Calculated properties

HSEsol gives a (101) film of TaAl6 (about 8 Å thick ({771} on the underlying cubic axes), with Cu for the outermost Al) a work function Φ of 4.24 eV.

r2SCAN gives the (010) surface of Nb8Ir (Fmmm) (9.7 Å film) a work function Φ of 3.90 eV.

r2SCAN+SOC predicts that trigonal Cu₂YCaGe₂ (P3̄m1) (remark: doubtful: it includes the strain energy of another functional's geometry) has an enthalpy of formation of -0.65 eV per atom.

r2SCAN+rVV10 gives tetragonal Ni₂Si (I4/mmm) an atomic volume of 12.1 Å³/atom. Measurements on Ni2Si (P63/mmc) find a volume of 10.22 Å³/atom (diffraction).

HISS gives a tetragonal NiCu₂AsS₄(100) slab (I4̄2m) (13.0 Å film) an electronic density of states near the Fermi level (within about 0.2 eV) of 0.135 states/eV per atom.

r2SCAN gives BaLa2Co (R3m) (remark: without LO-TO splitting) a maximum zone-center phonon frequency (no LO-TO splitting) of 143 cm^-1.

SevenNet-0 (machine-learned potential) predicts that tetragonal Ag₃Pt₂ (P4₂/m) has a bulk modulus B of 126 GPa.

HSE12s predicts that H substituting for N (HN) in monoclinic ZrHf₂CN₂ (C2/m) (1 in 10) has an electronic density of states near the Fermi level (within about 0.4 eV) of 0.235 states/eV per atom.

LDA gives the (10-10) surface of NaGeP (P63mc) (12.5 Å film) a valence band maximum below the vacuum level of 3.91 eV.

r2SCAN+D3(BJ) predicts that a two-dimensional crystal of monoclinic ordered Zr₀.₅Ti₀.₅I₂ (Cm) (3 layers) (remark: doubtful) has an E_vac − E_CBM of 3.96 eV.

PBEsol gives a neutral Te vacancy defect (VTe) (site 1 of 3) in rhombohedral ordered CdS₀.₂₅Te₀.₇₅ (R3m) (32-atom cell, from the pure elements) a formation energy of 2.58 eV.

HISS predicts that monoclinic Mo₃NbAs₆ (Cm) has an electronic density of states near the Fermi level (within about 0.4 eV) of 0.300 states/eV per atom.